DFT results

Measurements on bulk GaAs (zincblende, F-43m) find a band gap of 1.4 eV. According to SCAN, the (110) surface of zinc-blende GaAs in F-43m (22.0 Å film) has a calculated bandgap of 1.0 eV. At the mBJ level, Hg replacing Ga (Hg_Ga) in gallium aluminum arsenide (GaAl2As3) in P3m1 (1 in 4) shows a calculated largest eigenvalue gap in the neighborhood of the Fermi level of 1.481 eV and a calculated E_LUMO − E_HOMO of 0.000 eV. According to DFT (PBE), a neutral H interstitial in BaTiO3 in Pm (30-atom cell, from the pure elements) (remark: doubtful: it includes the strain energy of another functional's geometry) has a formation enthalpy of 1.1 eV. According to DFT (PBEsol), a neutral O vacancy (V_O) (next to 3 Al) in indium scandium aluminum oxide (In2ScAlO6) in P-6m2 (40-atom cell, from the pure elements) has a formation enthalpy of 6.0 eV. At the PET-OMAD-S (machine-learned potential) level, intermetallic TaRu2Al in P4/mmm shows an E_f of -0.7 eV atom⁻¹. At the DFT (PBEsol) level, the (110) surface of B2 CoHf in Pm-3m (6.6 Å film) (remark: not the ground state) shows a work function of 4.1 eV. Measurements on InN (P63mc) find a volume of 15.39 Å³/atom (diffraction). According to DFT (LDA), rock-salt InN in Fm-3m has a cell volume per atom of 13 Å³/atom. According to DFT (LDA), the (010) surface of Al2GeSiO7 in Cm (7.8 Å film) has an IP of 7.6 eV. At the GLLB-SC level, a free-standing 2D crystal of hafnium tin selenide (HfSnSe4) in C2/m (1 layer) shows an electron effective mass m* of 0.52 m_e. According to DFT (LDA), the (010) surface of zirconium titanium nitride (ZrTiN) in Cmmm (7.7 Å film) (remark: doubtful: it includes the strain energy of another functional's geometry) has a surface energy σ of 2.8 J m⁻². According to DFT (r2SCAN), a slab cut parallel to the (001) plane of SrS (strontium sulfide) (about 9 Å thick, with Ca for the outermost Sr) has a calculated smallest direct gap of 2.960 eV. Measurements on GaSe (P-6m2) find an ionisation energy of 5.4 eV (ultraviolet photoemission in ultrahigh vacuum). At the DFT (LDA) level, a free-standing 2D crystal of gamma-gallium selenide (3 layers) shows an IP of 5.5 eV. According to revTPSS, a free-standing 2D crystal of ordered BiSbS1.5Te1.5 in C2/m (1 layer) has a conduction band minimum below the vacuum level of 4.7 eV. According to PBE+D3(BJ), a sheet of 1T-HfSe2 in P-3m1 (4 layers) has a conduction band minimum below the vacuum level of 5.1 eV. At the DFT (PBEsol) level, the (010) surface of intermetallic Pt2AgCu4Al3 in Cm (8.4 Å film) shows a work function of 4.5 eV. According to DFT (PBE), the (11-20) surface of sodium copper chloride (NaCuCl2) in P3m1 (8.1 Å film) has an IP of 4.6 eV. According to DFT (PBE), Lu replacing Ba (Lu_Ba) in Ba2KAsBr2 in Amm2 (1 in 8) (remark: doubtful: the moment doesn't fit the electron count, so bands are partly filled on this k-mesh) has a calculated largest eigenvalue gap in the neighborhood of the Fermi level of 0.992 eV and a calculated E_LUMO − E_HOMO of 0.000 eV. According to revTPSS, the (001) surface of Pb3SSe2 in Immm (6.4 Å film) has a work function of 4.4 eV. According to WC, Nb2Ta4AsPC4 in Cm has an E_f of -0.2 eV atom⁻¹. According to DFT (PBE), a free-standing 2D crystal of MoS2 (molybdenum disulphide) has an IP of 6.0 eV. At the r²SCAN+rVV10 level, titanium molybdenum telluride (TiMoTe4) in P-6m2 (remark: doubtful: it includes the strain energy of another functional's geometry) shows an E_f of -0.5 eV atom⁻¹. According to DFT (LDA), Al replacing Sn (Al_Sn) in zirconium tin sulfide (ZrSnS4) in P3m1 (1 in 4) (remark: doubtful) has a net μ_spin per cell of 0.002 Bohr magnetons and a maximum site-projected spin moment of 0.000 Bohr magnetons. According to DFT (PBEsol), a neutral N vacancy (V_N) (site 3 of 4) in ordered Sc0.875Al0.125N in C2/m (32-atom cell) has an average nearest-neighbor outward relaxation at the defect site of 0.072 Å and a largest displacement of a host atom of 0.083 Å. At the PBE+D3(BJ) level, a neutral interstitial Li atom (Li_i) in ordered In0.4Ga0.4Al0.2P in Cm (30-atom cell, from the pure elements) (remark: doubtful: it includes the strain energy of another functional's geometry) shows a formation enthalpy of 0.2 eV.